- cubic TiWNiAl in F-43m: GGA-PBEsol compression modulus 180 GPa
- monoclinic Ni4AgSb in C2/m: SOGGA atomic volume 12.7 Å³ per atom
- delafossite CuGaO2 in R-3m, at 10 GPa: PBEsol+D3 calculated lowest direct bandgap 1.897 eV; vs observed: CuGaO2 (Pna21) at ambient pressure: band gap 1.47 eV (powder, diffuse reflectance absorption edge)
- tetragonal ordered MnAl0.5In0.5 in P4/mmm: DFT-LDA electronic DOS in a window of about ±0.4 eV centered on the Fermi energy 0.772 states/eV per atom, spin polarization ratio near the Fermi energy -34.63 %, largest on-site spin moment 3.279 μB
- wurtzite Si0.5Ge0.5 in P6_3mc: r2SCAN meta-GGA max. Γ phonon freq. (computed cell) 412.2 cm^-1, alloy formation energy referenced to the P63/mmc phases of silicon and germanium 12.82 meV per atom
- rhombohedral SrLaNS in R3m: GGA-PBEsol isotropically averaged refractive index n(λ → ∞) 2.646
- zircon-type LuVO4 in I41/amd, +2.4% uniaxial strain along [001]: HSE06 hybrid DFT calculated E_gap 4.40 eV; vs observed: LuVO4 (I41/amd): optical gap 3.76 eV (at an unstated temperature, by optical absorption, on a single crystal)
- monoclinic SbInSe2Te in Cm: DFT-LDA (remark: doubtful: it includes the strain energy of another functional's geometry) heat of formation -0.33 eV atom⁻¹
- SnHfV2S8 in P2/m, on the lattice of SnHfNb2S8: BEEF-vdW calculated E_gap 0.00 eV
- trigonal ordered Ga0.5Al0.5Se0.5S0.5 in P3m1, under biaxial strain of -1% in the (0001) plane: HSE06+D3(BJ) calculated E_gap 2.13 eV
- tetragonal Rb2TeO2F4 in I4/m: r2SCAN+D3(BJ) ε(0) 4.8
- orthorhombic Mg2SO in Cmmm: r2SCAN meta-GGA ε(0) 6.4